At the SevenNet-l3i5 (machine-learned potential) level, Al2 O6 Pb1 Ti1 [I-42m] shows a mean atomic volume of 10.3 A^3/atom.
Measurements on GeTe (Fm-3m) find a volume of 26.81 Å³/atom (diffraction). At the optB88-vdW level, orthorhombic GeTe shows a mean atomic volume of 29.4 A^3/atom.
When unstrained SiSe2 (Ibam) is measured, the volume is 28.28 Å³/atom (diffraction). According to rev-vdW-DF2, orthorhombic SiSe2 [Ibam] (-0.5% biaxial strain in the (100) plane) has a mean atomic volume of 27.4 A^3/atom.
At the rigid-ion Morse (force field) level, MgZnO2 [P3m1] (-3.6% biaxial strain in the (0001) plane) shows a mean atomic volume of 11.4 A^3/atom.
According to PET-OMat-S+D3(BJ) (machine-learned potential), B20 CoSi [P2_13] (-4.5% biaxial strain in the (001) plane) has a mean atomic volume of 10.0 A^3/atom.
According to DFT (PBE), Au1 Mn1 Ni2 [Pmm2] has a mean atomic volume of 13.4 A^3/atom.
Measurements on TiAg (P4/mmm) find a volume of 17.17 Å³/atom (diffraction). At the DFT (PBEsol) level, B11 TiAg shows a mean atomic volume of 16.4 A^3/atom.
Experimentally, Co3O4 (Fd-3m) has a volume of 9.43 Å³/atom (296 K, diffraction). According to DFT (PBEsol), cubic Co3O4 has a mean atomic volume of 9.1 A^3/atom.
At the AM05 level, Ba1 O6 Pb1 Ti2 [Pmm2] (+1.5% biaxial strain in the (100) plane) (remark: doubtful: it relaxed to a cell whose proportions differ from the given one's by over 8%) shows a mean atomic volume of 13.1 A^3/atom.
Experimentally, InN (P63mc) has a volume of 15.39 Å³/atom (diffraction). According to rSCAN, rock-salt InN [Fm-3m] has a mean atomic volume of 12.6 A^3/atom.
At the PET-OMat-S (machine-learned potential) level, Co1 Ru1 [Cmcm] shows a mean atomic volume of 12.1 A^3/atom.
At the DFT (PBEsol) level, YScAlN3 [Imm2] (+2.4% biaxial strain in the (001) plane) shows a mean atomic volume of 11.9 A^3/atom.
At the SevenNet-l3i5 (machine-learned potential) level, MnCo2NiAl4 [Cmmm] (Cmmm order with 43% unlike pairs) shows a mean atomic volume of 12.1 A^3/atom.
According to PET-OMAD-S (machine-learned potential), Nb2 W3 [I4/mmm] has a mean atomic volume of 16.4 A^3/atom.
At the PET-OMat-S (machine-learned potential) level, ordered AlP0.375As0.625 [Pm] (-1.2% uniaxial strain along [001]) shows a mean atomic volume of 22.3 A^3/atom.
At the SevenNet-l3i5 (machine-learned potential) level, Co4 Pd1 [Cmcm] (+1.5% uniaxial strain along [100]) shows a mean atomic volume of 12.1 A^3/atom.
According to MACE-MPA-0 (machine-learned potential), Zn2STe [R3m] has a mean atomic volume of 24.7 A^3/atom.
According to PET-OMat-S (machine-learned potential), Co3 Fe3 Pt2 [Pmmm] has a mean atomic volume of 12.6 A^3/atom.
As measured, unstrained Si (Fd-3m) has a volume of 20.02 Å³/atom (298 K, diffraction). According to DFT (PBEsol), 4H-Si (+1% biaxial strain in the (11-20) plane) has a mean atomic volume of 20.4 A^3/atom.
At the SevenNet-0 (machine-learned potential) level, Ba1 O2 Ti1 [R3m] shows a mean atomic volume of 18.5 A^3/atom.
At the DFT (PBEsol) level, ordered Ga0.5Al0.5P [P3m1] shows a mean atomic volume of 20.3 A^3/atom.
At the DFT (r2SCAN) level, Ga3 N2 P1 [P3m1] (+2.4% biaxial strain in the (0001) plane) shows a mean atomic volume of 14.6 A^3/atom.
According to PET-OMAD-S (machine-learned potential), ordered Ga0.5Al0.5N [Cm] has a mean atomic volume of 10.9 A^3/atom.
According to SevenNet-0 (machine-learned potential), Ga1 In2 P3 [I-4m2] (-1% biaxial strain in the (001) plane) has a mean atomic volume of 24.2 A^3/atom.